Computed values

- Cd2HgS2Se (Imm2): Stillinger-Weber (force field) V/N 25.9 Å^3/atom
- InB2AlN4 (P3m1): DFT (PBE) V/N 9.4 Å^3/atom
- ZnN4H8Br2 (C2/m), +1% (001) biaxial strain: DFT (r2SCAN) V/N 10.5 Å^3/atom
- antifluorite lithium sulfide (Fm-3m), +1% (001) biaxial strain: MS2 V/N 15.4 Å^3/atom [experiment: unstrained Li2S (Fm-3m): volume = 15.62 Å³/atom (diffraction)]
- Tm4Ni2C5 (Pmm2): DFT (PBE) V/N 13.6 Å^3/atom
- intermetallic Ag2PdSn (Pm): DFT (PBE) V/N 18.3 Å^3/atom
- manganese cobalt nickel phosphide (Mn2CoNiP2) (Pmn21), +4.5% (001) biaxial strain: MACE-MPA-0 (machine-learned potential) V/N 12.1 Å^3/atom
- cadmium zinc telluride (CdZn2Te3) (P3m1): bond-order (force field) V/N 29.5 Å^3/atom
- platinum cadmium germanide (Pt3Cd3Ge2) (Pmm2): DFT (PBEsol) V/N 18.1 Å^3/atom
- Al4B4N7P (Pmm2): r2SCAN+D3(BJ) V/N 12.2 Å^3/atom
- epsilon-gallium selenide: PBE+D3(BJ) V/N 24.4 Å^3/atom [experiment: volume = 24.14 Å³/atom (diffraction)]
- bismuth tungstate (Cmce), -1% uniaxial strain parallel to [001]: PET-OMat-S (machine-learned potential) V/N 14.0 Å^3/atom [experiment: unstrained Bi2WO6 (Pca21): volume = 13.53 Å³/atom (296 K, diffraction)]